Calculated properties

crystal & symmetry & system & functional & remark & result & measured \\
\hline
Hf$_3$Ru$_2$Au & P4/mmm & - & MACE-MPA-0 (machine-learned potential) & - & c$_{44}$ 54.98 GPa; polycrystalline Poisson's ratio ν (Hill average) 0.352; longitudinal sound speed in the polycrystalline material 3.990 km s⁻¹; v$_t$ (polycrystal) 1.906 km s⁻¹; θ$_D$ from elastic constants 243.3 K & - \\
CaIn$_3$Pd$_4$ & Im$\bar{3}$m & - & DFT-PBEsol & - & volume per atom 18 A^3/atom & - \\
zinc-blende BP & F-43m & - & DFT-r2SCAN & - & longitudinal sound speed in the polycrystalline material 11.64 km s⁻¹; v$_t$ (polycrystal) 7.670 km s⁻¹; θ$_D$ from elastic constants 1103 K & Debye temperature = 985 K \\
BaSrPtI & P2$_1$/m & - & DFT-r2SCAN & - & softest optical mode frequency at q = 0 (negative if unstable) 38.17 cm^-1 & - \\
Ca$_2$AsPS$_6$ & R3 & -1% biaxial strain parallel to (0001) & rVV10 & - & softest optical mode frequency at q = 0 (negative if unstable) 42.43 cm^-1 & - \\
K$_5$CuSb$_2$ & R$\bar{3}$m & - & DFT (LDA) & doubtful: it includes the strain energy of another functional's geometry & formation energy from the elements -0.4 eV/atom & - \\
PdPtNi$_2$GeSi & P4mm & - & r²SCAN+rVV10 & - & DOS near E$_F$ (about ±0.2 eV) 0.162 states/eV per atom & - \\
Mg$_2$Sc$_2$MoWO$_8$ & C2/m & under uniaxial strain of -1.5% in the [010] direction & r²SCAN+D3(BJ)-ATM & not the ground state & maximum site-projected spin moment 1.630 μ_B & - \\
Mo2IrSi3 & P4/mmm & +3% biaxial strain in the (110) plane & DFT-PBEsol & - & softest optical mode frequency at q = 0 (negative if unstable) 43.18 cm^-1 & - \\
ordered In$_{0.25}$Ga$_{0.25}$Al$_{0.5}$P & P$\bar{4}$2m, tetragonal & uniaxially strained by +0.8% along [001] & DFT-HSE06 & - & volume per atom 22 A^3/atom & - \\
Zr$_2$MoPd & P4/mmm & - & BEEF-vdW & - & softest optical mode frequency at q = 0 (negative if unstable) 98.20 cm^-1 & - \\
θ-tantalum(III) nitride & - & - & r²SCAN+rVV10 & - & DOS near E$_F$ (about ±0.4 eV) 0.039 states/eV per atom & - \\
MgLa & P4/nmm & - & DFT-PBEsol & doubtful & ⟨v$_F$⟩ 3.668 10⁵ m/s & - \\
MgCd2Te3 & Cmc21 & - & MACE-MPA-0 (machine-learned potential) & - & volume per atom 36 A^3/atom & - \\
RuCuAl$_2$ & R3m & - & HISS & - & DOS near E$_F$ (about ±0.2 eV) 0.283 states/eV per atom & - \\
Zr$_3$Ge$_3$Ta$_2$C$_2$ & Fmmm & - & PET-MAD-S 1.6 (machine-learned potential) & - & bulk elastic modulus 133 GPa & - \\
YbNi$_4$Cd & F$\bar{4}$3m & -2% biaxial strain parallel to (111) & SevenNet-0 (machine-learned potential) & - & softest optical mode frequency at q = 0 (negative if unstable) 98.23 cm^-1 & - \\
NaLuO2 & P63/mmc & at 2 GPa & N12 & - & low-frequency dielectric constant 13 & - \\
VSn$_2$S$_5$Se & P3m1 & lattice fixed to that of ZrSn$_2$S$_5$Se & rVV10 & - & average distance from each atom to its closest neighbor 2.590 Å; average distance from the V site to its 6 nearest neighbors 2.545 Å & - \\
aluminum orthotantalate (AlTaO$_4$) & Cmmm & - & DFT-PBEsol & - & formation energy from the elements -2.9 eV/atom & - \\
SnSi$_5$C$_6$ & P3m1 & -2.4% biaxial strain parallel to (0001) & DFT-r2SCAN & - & strain component in the direction normal to (0001) 0.521 % & - \\
In$_2$Ga$_2$PSb$_3$ & P3m1 & under uniaxial strain of -1.6% in the [0001] direction & PET-OMAD-S (machine-learned potential) & - & softest optical mode frequency at q = 0 (negative if unstable) 24.94 cm^-1 & - \\
BaGeF$_4$ & Amm2 & - & SG4 & without LO-TO splitting & highest-frequency Γ mode without LO–TO splitting 385 cm^-1 & - \\
Cu$_2$VTe$_4$ & P$\bar{4}$2m & - & r²SCAN+D3(BJ) & - & volume per atom 27 A^3/atom & - \\
TaSe2 & P-6m2 & -3% biaxial strain in the (0001) plane & rVV10 & - & volume per atom 22 A^3/atom & unstrained TaSe2 (P63/mmc): volume = 21.67 Å³/atom (diffraction) \\
Ir$_2$PdIn$_3$ & P4/mmm & - & PET-OMAD-S (machine-learned potential) & - & maximum phonon frequency at Γ (simulation cell) 192.6 cm^-1 & - \\
L12 TiAl3 & Pm-3m & +0.5% biaxial strain in the (001) plane & DFT-HSE06 & - & calculated VBM–CBM gap 0.0 eV & unstrained TiAl3 (phase not stated): band gap = 0 eV (metallic, no gap) \\
Sr4BrCl7 & P-43m & - & PBEsol+D3(BJ) & doubtful & directionally averaged hole effective mass (harmonic mean) 1.066 m0 & - \\
ScLaAl$_2$Si$_2$ & P$\bar{3}$m1 & - & DFT-HSE06 & - & formation energy from the elements -0.6 eV/atom & - \\
CuGe$_{2}$PdSr & I$\bar{4}$m2, tetragonal & - & DFT-PBEsol & - & volume per atom 19 A^3/atom & - \\
AlLiO$_{8}$Se$_{2}$ & C2/m, monoclinic & - & DFT-r2SCAN & - & volume per atom 12 A^3/atom & - \\
MgHgTe2 & P-4m2 & - & DFT-PBEsol & - & volume per atom 34 A^3/atom & - \\